Simulation summary

When Mg2GeO4 (spinel, Fd-3m) is measured, the optical gap is 5.1 eV (film, spectroscopic ellipsometry). Mg₂GeO₄ [Pnma] was studied in HSE, where its calculated minimum direct band gap equals 5.45 eV and its calculated E_g (with SOC) equals 5.45 eV. BaSrZr2O6 [Cmmm] was studied in HSE, where its calculated minimum direct band gap equals 4.97 eV and its calculated E_g (with SOC) equals 4.69 eV. Ga₃SiCN₃ [Pmn2₁] was studied in HSE, where its calculated minimum direct band gap equals 3.47 eV. InAsSe₃ [R3m] was studied in HSE06+D3, where its calculated minimum direct band gap equals 1.20 eV, its calculated E_g (with SOC) equals 0.84 eV, its ρ_calc equals 6.21 g/cm^3 and its decomposition energy ΔE_d (compound minus competing phases) equals 27 meV per atom. In experiments on Sr3Al2O6 (Pa-3), the band gap is 6.3 eV. Sr₃Al₂O₆ [I4/mmm] was studied in HSE, where its calculated minimum direct band gap equals 3.90 eV, its ρ_calc equals 4.85 g/cm^3 and its decomposition energy ΔE_d (compound minus competing phases) equals 56 meV per atom. tetragonal NbO(PO₄) was studied in r²SCAN, where its calculated minimum direct band gap equals 4.03 eV. Within HSE, SrCu₂GeS₄ [P3₂21] is found to have a calculated minimum direct band gap of 2.51 eV. Within r²SCAN, Mg₂TaIr₃ [P3̄m1] is found to have a calculated minimum direct band gap of 0.16 eV and a calculated E_g (with SOC) of 0.00 eV. Experimentally, Ag3PS4 (Pmn21) has a band gap of 2.43 eV (powder, diffuse reflectance) and an optical gap of 2.43 eV (at room temperature, by diffuse reflectance). Ag3PS4 [Pmn21] was studied in HSE, where its calculated minimum direct band gap equals 2.24 eV and its calculated E_g (with SOC) equals 2.24 eV. Experiment gives BeAl2O4 (Pnma) a band gap of 9.0 eV (approximate value). olivine-type BeAl₂O₄ was studied in HSE, where its calculated minimum direct band gap equals 8.34 eV. MgSnF₆ [R3̄] was studied in HSE, where its calculated minimum direct band gap equals 7.79 eV. Within HSE, Mg3MoO6 [R3] is found to have a calculated minimum direct band gap of 4.02 eV and a calculated E_g (with SOC) of 3.82 eV. Within HSE, MgSb₄Se₇ [C2/m] is found to have a calculated minimum direct band gap of 0.73 eV and a calculated E_g (with SOC) of 0.58 eV. Cu₂ZnSnTe₃Se [Cm] was studied in HSE, where its calculated minimum direct band gap equals 0.51 eV and its calculated E_g (with SOC) equals 0.24 eV. Within HSE, RbScW₂O₈ [P3̄m1] is found to have a calculated minimum direct band gap of 5.81 eV and a calculated E_g (with SOC) of 5.68 eV. Within HSE, La₂ZnO₄ [Pnma] is found to have a calculated minimum direct band gap of 4.40 eV. Within HSE, Sr₂₂Nb₁₀O₄₇ [P1] is found to have a calculated minimum direct band gap of 4.22 eV. Zn₅TeSe₄ [I4̄] was studied in HSE, where its calculated minimum direct band gap equals 2.32 eV and its calculated E_g (with SOC) equals 2.13 eV. Experimentally, Mg2InSbO6 (rhombohedral Mg3TeO6 type, R-3) has a density of 5.43 g/cm³ (X-ray density). Mg2InSbO6 [R3] was studied in HSE, where its calculated minimum direct band gap equals 4.27 eV, its ρ_calc equals 5.67 g/cm^3 and its decomposition energy ΔE_d (compound minus competing phases) equals -3 meV per atom. Within r²SCAN, CuBC₄N₄ [F4̄3m] is found to have a calculated minimum direct band gap of 3.59 eV. Within HSE, Ca₃Zr₂O₇ [Cmcm] is found to have a calculated minimum direct band gap of 5.05 eV. Within HSE, BaBe₂Si₂O₇ [Pmn2₁] is found to have a calculated minimum direct band gap of 8.09 eV. HgGa₄As₄S [Cm] was studied in HSE06+D3, where its calculated minimum direct band gap equals 1.33 eV, its calculated E_g (with SOC) equals 1.25 eV, its ρ_calc equals 5.98 g/cm^3 and its decomposition energy ΔE_d (compound minus competing phases) equals 15 meV per atom. As measured, BaS (Fm-3m) has a smallest direct gap of 3.94 eV (NaCl type, single crystal, 2 K, direct gap at X point), a band gap of 3.81 eV (NaCl type, single crystal, 2 K, indirect, X conduction band to Gamma valence band) and a density of 4.25 g/cm³. rock-salt BaS [Fm-3m] was studied in HSE, where its calculated minimum direct band gap equals 3.27 eV, its calculated E_g (with SOC) equals 3.08 eV, its ρ_calc equals 4.27 g/cm^3 and its decomposition energy ΔE_d (compound minus competing phases) equals -324 meV per atom.